Simulation summary

Compound; Symmetry; System; expt.; Method; Result
trigonal Tl3V5O14; P31m, no. 157; -; a = 8.74, c = 5.085 Å (296 K, diffraction); PBE+U; "unit-cell parameter a 8.820 Å; lattice parameter c 5.504 Å"
1T-SnSe2; -; +3% uniaxial deformation along [1-100]; "unstrained SnSe2 (P-3m1): a = 3.811, c = 6.141 Å (diffraction); unstrained SnSe2 (trigonal, P-3m1): density 6.01 g/cm³"; PBE+D3(BJ); "unit-cell parameter a 3.923 Å; lattice parameter c 5.912 Å; density 5.932 g/cm3; mean nearest-neighbour (NN) spacing 2.732 Å; distance from tin to the closest atom in its first coordination shell 2.732 Å; longest Sn–neighbour distance in the first coordination sphere 2.771 Å"
monoclinic HfTi3Si4; Pm, no. 6; +1.2% uniaxial deformation along [001]; -; DFT (PBEsol); "unit-cell parameter a 5.025 Å; b 3.637 Å; lattice parameter c 6.646 Å; density 5.941 g/cm3; mean nearest-neighbour (NN) spacing 2.492 Å; distance from silicon to the closest atom in its first coordination shell 2.393 Å"
B31 NiSi; -; 4.5 GPa; "NiSi (B31 (MnP type), Pnma) at ambient pressure: density 5.86 g/cm³; NiSi (Pnma): a = 5.15, b = 3.35, c = 5.6 Å (powder, X-ray diffraction, on the paper's own axes)"; DFT (PBEsol); "unit-cell parameter a 5.074 Å; b 3.341 Å; lattice parameter c 5.441 Å; density 6.248 g/cm3; mean nearest-neighbour (NN) spacing 2.253 Å; distance from nickel to the closest atom in its first coordination shell 2.253 Å"
cubic LiH; Fm-3m, no. 225; -1.6% uniaxial deformation along [111]; "unstrained LiH (NaCl type, Fm-3m): a = 4.08 Å (298 K); unstrained LiH (rock salt, Fm-3m): density 0.77 g/cm³ (X-ray density)"; DFT (PBEsol); "unit-cell parameter a 3.955 Å; density 0.854 g/cm3; mean nearest-neighbour (NN) spacing 1.977 Å; distance from hydrogen to the closest atom in its first coordination shell 1.977 Å; longest H–neighbour distance in the first coordination sphere 1.977 Å; average lateral strain 0.102 %"
ZrO2; P42/nmc; -; a = 5.11 Å (tetragonal, face-centred fluorite-type cell), density 6.1 g/cm³ (tetragonal); DFT (PBE); "unit-cell parameter a 3.621 Å; lattice parameter c 5.283 Å; density 5.907 g/cm3; mean nearest-neighbour (NN) spacing 2.078 Å"
orthorhombic GaAl2B2As5; Imm2, no. 44; -1% uniaxial deformation along [100]; -; r2SCAN meta-GGA; "unit-cell parameter a 3.687 Å; b 3.734 Å; lattice parameter c 27.32 Å; density 4.590 g/cm3; mean nearest-neighbour (NN) spacing 2.281 Å; distance from arsenic to the closest atom in its first coordination shell 2.168 Å"
orthorhombic ScTaO4; Pnc2, no. 30; -; -; DFT (PBEsol); "unit-cell parameter a 5.124 Å; b 4.772 Å; lattice parameter c 5.665 Å; density 6.950 g/cm3; mean nearest-neighbour (NN) spacing 1.949 Å; distance from oxygen to the closest atom in its first coordination shell 1.915 Å"